Task: estimate the HSE06+D3(BJ) result for a neutral hydrogen interstitial (H_i) in ZrTiSnS6 (P3m1) (36-atom supercell, referenced to the pure elements) (remark: doubtful: it includes the strain energy of another functional's geometry).
Answer: formation energy 1.74 eV

Q: What does r2SCAN give for silicon incorporated on the carbon sublattice (Si_C) (site 2 of 2) in Hf5Ga2C3 (C2/m) (1 out of 9)?
A: The substitution energy is 3.27 eV.

Task: estimate the BEEF-vdW result for lead incorporated on the gallium sublattice (Pb_Ga) in Na3GaF6 (R-3) (1 out of 4) (remark: doubtful: it includes the strain energy of another functional's geometry).
Answer: substitution energy 3.26 eV

Task: estimate the LDA result for Mn3Sn (P6_3/mmc).
Answer: electronic DOS in a window of about ±0.4 eV centered on the Fermi energy 1.415 states/eV per atom, spin polarization near E_F 46.24 % and largest single-site spin moment (m_max) 1.426 μ_B
In the lab, Mn3Sn (P63/mmc) shows an ordered moment of 3 μB (for Mn, by neutron diffraction).

Q: What does r2SCAN give for TlCl (Fm-3m)?
A: The cell volume per atom is 33.2 Å^3/atom.
When TlCl (Pm-3m) is measured, the volume is 29.68 Å³/atom (diffraction).

Task: estimate the BEEF-vdW result for a neutral O vacancy (3-fold site) in NiBi2PtO6 (R3) (30-atom cell).
Answer: calculated maximum gap around the Fermi energy 0.397 eV and calculated energy gap between occupied and unoccupied states 0.397 eV

Q: What does HSE06 give for molybdenum incorporated on the titanium sublattice (Mo_Ti) (site 2 of 2) in D024 TiPd3 (1 out of 12) (remark: doubtful: a missing or small moment may come from starting with too little spin, or none)?
A: The electronic DOS in a window of about ±0.4 eV centered on the Fermi energy is 0.405 states/eV per atom.

Q: What does r2SCAN give for Sc2Ru6B (Fm-3m)?
A: The E_f is -0.27 eV atom⁻¹.

Q: What does PBEsol give for Mn5Si (P-62m)?
A: The K_0 is 294 GPa.

Task: estimate the EAM (force field) result for the (110) surface of CoNi5 (P4/mmm) (5.2 Å film).
Answer: surface energy σ 2.35 J/m²

Task: estimate the PBEsol result for the (001) face of Ta2WMo8 (C2/m) (thickness t = 20.5 Å).
Answer: surface energy σ 3.62 J/m²

Q: What does PBEsol+U give for ordered Mg0.75Zn0.25O (Cmmm)?
A: The calculated band gap E_g is 3.54 eV.

Task: estimate the DD-r2SCANH result for gold incorporated on the silicon sublattice (Au_Si) in beta-NaFeO2-type MgSiN2 (25% Au doping) (remark: doubtful: the cells may differ in a second way, such as a distortion that only some of them made, so their differences needn't come from the stated change).
Answer: calculated maximum gap around the Fermi energy 2.557 eV, calculated energy gap between occupied and unoccupied states 0.000 eV, total spin magnetic moment of the cell 0.111 μ_B and largest single-site spin moment (m_max) 0.038 μ_B
Experimentally, undoped MgSiN2 (wurtzite-type superstructure, orthorhombic, Pna21) has a band gap of 5.6 eV (powder, X-ray absorption and emission spectroscopy).

Q: What does r2SCAN give for NiVO4 (C2/m)?
A: The min. internuclear distance is 1.624 Å.

Task: estimate the r2SCAN+D3(BJ)-ATM result for nitrogen incorporated on the carbon sublattice (N_C) (next to 2 Hf, 3 Ta and 1 V) in HfTa4VC4 (P2/m) (1 out of 16).
Answer: substitution energy -1.23 eV

Q: What does GAM give for Ru6Cu2IrCo6 (Cm) (remark: not the ground state)?
A: The net magnetic moment μ is 0.86 μB/atom.